With DFT-r2SCAN, we obtain for Ba4PI2Br3 in Cm (remark: doubtful: the cell and its end members may not have kept one structure) an E_mix (ref. Ba4PI5 and Ba4PBr5, both C2/m) of 10.99 meV per atom.

Calculations on Pb4CdTe5 in R-3m, #166 with PET-OMAD-S (machine-learned potential) yield a lowest zone-center optical phonon frequency (negative if imaginary) of 31.24 cm-1.

Calculations on InSbSe3 in Cmc21, #36 (uniaxially strained by +3% along [100]) with rVV10 yield a lowest zone-center optical phonon frequency (negative if imaginary) of 32.27 cm-1.

With PET-OMat-S (machine-learned potential), we obtain for VWCN in P3m1 (+1.6% uniaxial strain along [11-20]) an average volume per atom of 10 Å3/atom.

Calculations on cubic aluminum nitride in F-43m, #216 (ε_biax = +3% in the (001) plane) with WC yield an E_strain of 14.02 meV per atom and an average in-plane normal stress (+ tensile, − compressive) of 7.040 GPa.

With PET-MAD-S 1.6 (machine-learned potential), we obtain for PtPd in P63/mmc, #194 an average volume per atom of 15 Å3/atom.

With DFT-PBEsol, we obtain for gallium(III) selenide in I41md, #109 (ε_biax = +2.4% in the (001) plane) a lowest zone-center optical phonon frequency (negative if imaginary) of 40.16 cm-1, an ε∞ (isotropic average) of 6.093, a direction-averaged n(0) of 2.468 and a signed birefringence (nε − nω) of -0.119. When unstrained Ga2Se3 (F-43m) is measured, the refractive index is 2.7 (Wemple-DiDomenico fit to the index from reflectance below the gap). When unstrained Ga2Se3 (phase not stated) is measured, the electronic permittivity is 8.9.

Calculations on FeB2 in P6/mmm with DFT-PBEsol yield a lowest zone-center optical phonon frequency (negative if imaginary) of 300.2 cm-1.

Calculations on RbNaZnS2 in C2/c, #15 with BLYP+D3(BJ) yield an E_form of -1.4 eV per atom.

Calculations on BeZn2Te3 in Imm2, #44 with DFT-r2SCAN yield a lowest zone-center optical phonon frequency (negative if imaginary) of 59.37 cm-1, a directionally averaged lattice thermal conductivity κL at 300 K of 16.17 W/m·K and an average lattice thermal conductivity of the isotopically pure crystal at 300 K of 16.99 W/m·K.

With DFT-HSE06, we obtain for orthorhombic tin selenide in Pnma, #62 (uniaxially strained by +0.8% along [100]) a calculated Eg^dir of 1.347 eV. When unstrained SnSe (orthorhombic (GeS-type, Pnma)) is measured, the smallest direct gap is 1.07 eV (single crystal, 20 K, photoreflectance).

Calculations on BaRh2Zn in R-3m, #166 with rev-vdW-DF2 yield an average volume per atom of 23 Å3/atom.

Calculations on aluminum tantalate in I41/a, #88 with GW (G0W0@r2SCAN) yield a calculated Eg^dir of 5.482 eV.

With MACE-MPA-0 (machine-learned potential), we obtain for LaAg3AuIn in R3m, #160 an arithmetic mean of the Voigt and Reuss shear moduli of 20.95 GPa, an E_Hill of 57.29 GPa, a frequency of the highest optical mode at Γ in the computed cell of 194.3 cm-1, a ν_VRH of 0.367, a polycrystalline longitudinal sound velocity of 3.168 km s⁻¹ and a transverse sound velocity vt of the polycrystalline aggregate of 1.451 km s⁻¹.

Calculations on B2S3 in Cmc21 (+0.5% uniaxial strain along [100]) with SevenNet-0 (machine-learned potential) yield an E_strain of 0.111 meV per atom and an applied uniaxial stress (σ > 0 for tension) of 0.484 GPa.

Calculations on Cs2ThSnS4 in P2/m, #10 with DFT-r2SCAN yield a crystal density of 4.867 g/cm3, a mean nearest-neighbour (NN) spacing of 2.994 Å, an a-axis length of 7.441 Å, a length of lattice vector b of 4.268 Å, a c-axis length of 8.359 Å and an angle β between the conventional lattice vectors a and c of 106.8 deg.

Calculations on GaAl5Sb6 in Pmm2, #25 with PET-OMAD-S (machine-learned potential) yield an arithmetic mean of the Voigt and Reuss shear moduli of 28.69 GPa, an E_Hill of 71.59 GPa, a ν_VRH of 0.248, a Vickers hardness HV from an empirical formula of 4.332 GPa, a polycrystalline longitudinal sound velocity of 4.382 km s⁻¹ and a transverse sound velocity vt of the polycrystalline aggregate of 2.537 km s⁻¹.

Calculations on LaAuZn2Ge in Fmm2 with DFT-r2SCAN yield an average volume per atom of 20 Å3/atom.

With DFT-PBEsol, we obtain for MoNbRuCu in P2/m, #10 an average volume per atom of 14 Å3/atom.

With DFT-r2SCAN, we obtain for CaAlBiO in P63mc, #186 a crystal density of 5.370 g/cm3, a mean nearest-neighbour (NN) spacing of 2.169 Å, an a-axis length of 4.190 Å, a c-axis length of 11.88 Å and a mean distance between the bismuth site and the 3 closest atoms of 2.689 Å.

With SevenNet-0 (machine-learned potential), we obtain for MgCu2Se2 in P-3m1, #164 an average volume per atom of 18 Å3/atom.

With vdW-DF2, we obtain for Ga3B2Bi5 in I-4m2, #119 a density of states N(E) averaged over approximately EF ± 0.2 eV of 0.225 states/eV per atom.

Calculations on SrMgNiGa in R3m with DFT-r2SCAN yield an a-axis length of 4.289 Å, a c-axis length of 17.50 Å, a crystal density of 4.294 g/cm3 and a mean nearest-neighbour (NN) spacing of 2.718 Å.

Calculations on alpha-Ti3C2Si with HISS yield an average volume per atom of 12 Å3/atom. In the lab, Ti3C2Si (P63/mmc) shows a volume of 12.06 Å³/atom (diffraction).